Computed values

GaAl2NP2 [P3m1], +1% biaxial strain in the (0001) plane, other dimensions held; r2SCANh; calculated VBM–CBM gap 1.0 eV
ZrTaFeAl3 [R3m, No. 160]; r²SCAN; calculated VBM–CBM gap 0.0 eV
Mg5In [R32, No. 155]; HSE06; calculated VBM–CBM gap 0.0 eV
Cu2GaBSe4 [I-4]; HSE06; calculated VBM–CBM gap 2.1 eV
B20 NiSi [P213, No. 198], ε_[111] = +1.2%, uniaxial; HSE06; calculated VBM–CBM gap 0.0 eV; vs lab value: unstrained NiSi (Pnma): band gap = 0 eV (a metal, no gap)
Ga2NAs [P3m1, No. 156], biaxially strained by +1.5% in the (11-20) plane; HSE06; calculated VBM–CBM gap 0.0 eV
1T-PdSe2, external pressure of 5 GPa; HSE12s; calculated VBM–CBM gap 0.0 eV; vs lab value: PdSe2 (layered pentagonal, Pbca) at ambient pressure: band gap = 0.5 eV (optical transmission and reflection)
SrSiO3 [Pm-3m]; rev-vdW-DF2; calculated VBM–CBM gap 2.8 eV
Hf2TiN3 [Immm, No. 71]; PBEsol; calculated VBM–CBM gap 0.0 eV
Sb4Se4TeS [P2/m]; evGW0@r2SCAN; calculated VBM–CBM gap 0.3 eV
ordered Ge0.1Si0.9 [Imm2, No. 44]; GW (G₀W₀@PBE); calculated VBM–CBM gap 1.0 eV
Ti5Al2 [C2/m], at 6 GPa; HSE06; calculated VBM–CBM gap 0.0 eV
BaCaScTaO6 [F-43m]; evGW@r2SCAN; calculated VBM–CBM gap 5.9 eV
ordered AgMg0.5Zn0.5As [P-4m2, No. 115]; r²SCAN; calculated VBM–CBM gap 0.0 eV
LaPdGe2Si [I4mm, No. 107]; LDA; calculated VBM–CBM gap 0.0 eV
NaRh3B [P6/mmm], on the lattice of NaPt3B; HSE06; calculated VBM–CBM gap 0.0 eV